{"formula": "NbV₂B₆", "sg": "P6/mmm", "xc": "r2SCAN", "states at the Fermi level [per eV per atom]": 0.41}
{"formula": "La₃Ni₂Ru₄", "sg": "P-1", "xc": "r2SCAN", "energy of formation [eV/atom]": -0.2}
{"formula": "ordered LaTe₀.₇₅S₀.₂₅", "sg": "Cmmm", "xc": "r²SCAN+rVV10", "colour CIELAB (L*)": 49, "colour CIELAB (a*)": 8, "colour CIELAB (b*)": -3, "colour CIELAB (C*)": 8}
{"formula": "HgCl₂", "sg": "Pnma", "xc": "r²SCAN+rVV10 shifted to the HSE06 gap", "refractive index at long wavelengths": 1.95, "electronic permittivity": 3.80, "refractive index at 589 nm": 2.00, "birefringence at long wavelengths": 0.261, "birefringence at 589 nm": 0.288, "Abbe number": 28, "observed": "refractive index = 1.859 (orthorhombic, at 589 nm)"}
{"formula": "Zn₂TiO₄", "sg": "C2/m", "xc": "r2SCAN", "volume [Å³/atom]": 11, "observed": "Zn2TiO4 (P4322): volume = 10.81 Å³/atom (diffraction)"}
{"formula": "Ba2Ag3SnBi4", "sg": "P-4m2", "xc": "r²SCAN+rVV10", "absorption of a small sphere in water (400 to 700 nm) [μm²/μm³]": 15, "absorption of a small sphere in water (700 to 1350 nm) [μm²/μm³]": 6.1}
{"formula": "Ca₃Au₃Ga₈", "sg": "C2/m", "xc": "r2SCAN", "interband ε2 (3 eV)": 14, "interband ε2 (5 eV)": 5.4}
{"formula": "BaCo2S3", "sg": "Cmcm", "xc": "r²SCAN shifted to the HSE06 gap", "refractive index at 589 nm (along a)": 2.95, "refractive index at 589 nm (along b)": 2.58, "refractive index at 589 nm (along c)": 3.16}
{"formula": "CsPaS3", "sg": "Pm-3m", "xc": "HSE06", "calculated least direct gap [eV]": 2.09, "calculated band gap with spin-orbit coupling [eV]": 1.85, "calculated least direct gap with spin-orbit coupling [eV]": 1.85}
{"formula": "Ca2CrNbO6", "sg": "Fm-3m", "xc": "r²SCAN+U shifted to the HSE06 gap", "onset of direct absorption at 10 per μm [eV]": 4.34, "direct absorption at 589 nm [per μm]": 0.00, "efficiency of an ideal solar cell 0.5 μm thick by direct absorption [%]": 0.1}
{"formula": "monoclinic Ba₂CoSi₂O₇", "xc": "r²SCAN+U", "quadrupole coupling size (Co) [MHz]": 45.1, "highest NQR line (Co) [MHz]": 9.27, "field gradient Vzz (Si) [×10²¹ V/m²]": 3.51, "field gradient's asymmetry (Si)": 0.61}
{"formula": "Cs₄BaPu₃O₁₂", "sg": "R-3", "xc": "r²SCAN+U", "mean Bader charge (Cs) [e]": 0.85, "mean Bader charge (Ba) [e]": 1.64, "mean Bader charge (Pu) [e]": 2.66, "mean Bader charge (O) [e]": -1.09}